First-principles data

formula  space group  system  theory  remark  result  experimental value
NbWS4  -  sheet, +1.6% biaxial strain in its plane  MACE-MPA-0 (machine-learned potential)  without LO-TO splitting  highest-frequency Γ mode without LO–TO splitting 377 cm⁻¹  -
TaCu  R-3m  -  EAM (force field)  -  atomic volume 14.3 Å^3/atom  -
hexagonal yttrium disilicide  -  +3% (0001) biaxial strain  PBEsol  -  density of electronic states g(E) within roughly 0.2 eV on either side of the Fermi level 0.569 states/eV per atom; E_strain 19.48 meV per atom; average in-plane normal stress (+ tensile, − compressive) 5.398 GPa  -
PtPdSi  F-43m  -  SevenNet-0 (machine-learned potential)  -  lowest zone-center optical phonon frequency (negative if imaginary) 149.6 cm⁻¹  -
NaBr (sodium bromide)  F-43m  -  PBE  -  energy relative to the rock-salt phase 61.20 meV per atom  -
TaW3S8  Pmm2  -  GFN1-xTB (tight binding)  -  atomic volume 16.8 Å^3/atom  -
hcp rhenium  -  -  WC  -  atomic volume 14.7 Å^3/atom  volume = 14.71 Å³/atom (diffraction)
Ba2FeNbO6  I4/mmm  -  HSE06  -  maximum local spin moment 4.226 μB  -
Ga5P2As2Sb  Imm2  -  PBEsol  without LO-TO splitting  highest-frequency Γ mode without LO–TO splitting 346 cm⁻¹  -
MgCdAsCl  P3m1  -  PET-OMat-S (machine-learned potential)  without LO-TO splitting  highest-frequency Γ mode without LO–TO splitting 296 cm⁻¹  -
ScYAl2O6  I-42m  -  MACE-MPA-0 (machine-learned potential)  -  lowest zone-center optical phonon frequency (negative if imaginary) -249.2 cm⁻¹  -
beta-silicon nitride  P63/m  relaxed from P63/m  PBE  -  lowest zone-center optical phonon frequency (negative if imaginary) 176.4 cm⁻¹; mean high-frequency relative permittivity 4.272  electronic permittivity = 4
HfN (hafnium nitride)  P63/mmc  -1% (0001) biaxial strain  PW91  -  density of states at the Fermi level 0.281 states/eV per atom  -
MoRu  Amm2  -  PBE  -  density of electronic states g(E) within roughly 0.2 eV on either side of the Fermi level 1.096 states/eV per atom  -
K4ZrCO6  Imm2  -  r2SCAN  -  orientationally averaged effective hole mass (harmonic average) 3.734 mₑ  -
LiAg2Pb  Fm-3m  -  PBE  -  density of electronic states g(E) within roughly 0.2 eV on either side of the Fermi level 0.254 states/eV per atom; Fermi velocity averaged over the Fermi surface 9.725 10⁵ m/s  -